Mg2PdO4 in Imma, neutral vacancy on the magnesium sublattice (4-fold site), 56-atom cell
functional: hybrid DFT (HSE06)
calculated HOMO-LUMO energy gap ΔE_HL: 1.266 eV
net spin magnetisation per cell: 2 μB
largest atomic spin magnetic moment: 0.670 μB

Ca2PdIn in P4/mmm, neutral Ca-on-Pd antisite, 32-atom cell, from the pure elements
functional: vdW-DF-cx
remark: doubtful: it includes the strain energy of another functional's geometry
formation enthalpy: 1.9 eV

WRh3 in P63/mmc, Sr substituting for W, 1 in 6
functional: DFT (r2SCAN)
a: 5.499 Å
c lattice constant: 4.414 Å
average nearest-neighbor distance at the 12-coordinate dopant site: 2.826 Å
lattice volume change on a per-atom basis: 2.919 %

Ti2NbSi2 in P4/mbm, Sc substituting for Ti, 1 in 12
functional: DFT-LDA
electronic density of states near the Fermi level (within about 0.4 eV): 0.566 states/eV per atom

Ga2AlN3 in P31m
functional: DD-r²SCANH
calculated largest eigenvalue gap in the neighborhood of the Fermi level: 4.600 eV
calculated HOMO-LUMO energy gap ΔE_HL: 4.600 eV
experiment: Ga2AlN3 (alloy, P63mc): band gap 4.09 eV (film, photoluminescence peak)

Ta5Mo(10-10) in P-3m1, 12.0 Å film
functional: DFT (PBEsol)
electronic density of states near the Fermi level (within about 0.2 eV): 1.267 states/eV per atom

SrNiS2O in Cmcm
functional: DFT (r2SCAN)
mass per unit volume: 4.389 g/cc
average nearest-neighbor distance: 2.222 Å
a: 5.143 Å
lattice constant b: 11.75 Å
c lattice constant: 5.673 Å
avg. distance from O to its 2 NNs: 1.858 Å

In4Au3SnBi in P3m1, indium-site cadmium (site 2 of 4), 1 in 16
functional: DFT (PBEsol)
electronic density of states near the Fermi level (within about 0.4 eV): 0.368 states/eV per atom